Simulation summary

With PBEsol, we obtain for hexagonal AgCl (silver chloride) (space group P63mc) an atomic volume of 26 Å^3/atom. When AgCl (Fm-3m) is measured, the volume is 21.33 Å³/atom (diffraction).
Calculations on rhombohedral Zn2AsI (space group R3m) with LDA yield a bulk modulus B0 of 40 GPa.
With WC, we obtain for rhombohedral BiRuFe2O6 (space group R3) (under an applied pressure of 5 GPa) (remark: not the ground state) a calculated bandgap of 0.0 eV.
Calculations on cubic Ir3Si (space group Pm-3m) with r2SCAN yield an average DOS within approximately ±0.2 eV of the Fermi level of 0.953 states/eV per atom and a mean Fermi velocity ⟨vF⟩ of 2.812 10⁵ m/s.
Calculations on GaNbCGe (space group R3m) with RPBE yield an average DOS within approximately ±0.2 eV of the Fermi level of 0.430 states/eV per atom and a mean Fermi velocity ⟨vF⟩ of 6.066 10⁵ m/s.
With PBE, we obtain for Co2FeAl (space group Fm-3m) an atomic volume of 12 Å^3/atom.
With PBEsol, we obtain for a nanosheet of CuAlAsI (ε_biax = +1.2% in plane) an average DOS within approximately ±0.2 eV of the Fermi level of 0.527 states/eV per atom.
Calculations on In4Ga2PAs5 (space group P3m1) (at 4.5 GPa) with PBEsol yield an atomic volume of 24 Å^3/atom.